First-principles data

r2SCAN gives cubic YMgAl4 (space group F-43m) (remark: without LO-TO splitting) an ω_max(Γ) of 407 cm-1. SevenNet-l3i5 (machine-learned potential) gives cubic VIrCoGa (space group F-43m) (remark: without LO-TO splitting) an ω_max(Γ) of 167 cm-1. EAM (force field) predicts that Ni4Cu5 (space group I4/mmm) (remark: without LO-TO splitting) has an ω_max(Γ) of 265 cm-1. optB88-vdW predicts that LiBrF6 (space group R-3m) (remark: without LO-TO splitting) has an ω_max(Γ) of 553 cm-1. PET-OMat-S+D3(BJ) (machine-learned potential) gives monoclinic C8H8Br4 (space group P21/c) (remark: without LO-TO splitting) an ω_max(Γ) of 3044 cm-1. r2SCAN gives monoclinic SrYAuS3 (space group C2/m) (remark: without LO-TO splitting) an ω_max(Γ) of 290 cm-1. PET-OMat-S (machine-learned potential) predicts that wurtzite CdO (space group P63mc) ([11-20] axis strained uniaxially by -1%) (remark: without LO-TO splitting) has an ω_max(Γ) of 431 cm-1. Experimentally, unstrained CdO (rocksalt, Fm-3m) has a highest zone-centre phonon of 262 cm⁻¹ (infrared measurements). PET-MAD-S 1.6 (machine-learned potential) predicts that YScAu2Si2 (space group P3m1) (remark: without LO-TO splitting) has an ω_max(Γ) of 314 cm-1. SevenNet-0 (machine-learned potential) predicts that MoNbRu4Co2 (space group Pmm2) (remark: without LO-TO splitting) has an ω_max(Γ) of 198 cm-1. PBEsol gives orthorhombic LiHS (space group Pmc21) (remark: without LO-TO splitting) an ω_max(Γ) of 2570 cm-1. MACE-MPA-0 (machine-learned potential) predicts that tetragonal PbZn4S3Te2 (space group I4/mmm) (remark: without LO-TO splitting) has an ω_max(Γ) of 288 cm-1. PBEsol gives rhombohedral KIrS2 (space group R-3m) (remark: without LO-TO splitting) an ω_max(Γ) of 344 cm-1. MACE-MPA-0 (machine-learned potential) gives monoclinic Hg3Pb2S2Te3 (space group Cm) (remark: without LO-TO splitting) an ω_max(Γ) of 249 cm-1. PBEsol gives La4AsSe7 (space group P-4m2) (remark: without LO-TO splitting) an ω_max(Γ) of 183 cm-1. r2SCAN gives monoclinic AmBr2 (space group P21/c) (remark: without LO-TO splitting) an ω_max(Γ) of 143 cm-1. MACE-MPA-0 (machine-learned potential) predicts that rhombohedral CrGaF6 (space group R-3) (remark: without LO-TO splitting) has an ω_max(Γ) of 630 cm-1. PBEsol predicts that Sr2Mg2ZnGa3Si4 (space group Cm) (remark: without LO-TO splitting) has an ω_max(Γ) of 284 cm-1. MACE-MPA-0 (machine-learned potential) gives rhombohedral Ga2Al2B3P7 (space group R3m) (remark: without LO-TO splitting) an ω_max(Γ) of 584 cm-1. SevenNet-0 (machine-learned potential) predicts that rhombohedral Ga4Al3PAs6 (space group R3m) (remark: without LO-TO splitting) has an ω_max(Γ) of 355 cm-1. PBEsol predicts that tetragonal K2GeBr6 (space group I4/m) (remark: without LO-TO splitting) has an ω_max(Γ) of 226 cm-1. PBEsol gives hexagonal UAs (space group P63/mmc) (initially NiAs-type) (remark: without LO-TO splitting) an ω_max(Γ) of 186 cm-1. LDA gives cubic YSn3 (remark: without LO-TO splitting) an ω_max(Γ) of 157 cm-1. PET-OMAD-S (machine-learned potential) gives orthorhombic Ga5SeS4 (space group Immm) (remark: without LO-TO splitting) an ω_max(Γ) of 213 cm-1. PBEsol gives tetragonal Sc4CPb2 (space group I4/mmm) (remark: without LO-TO splitting) an ω_max(Γ) of 546 cm-1.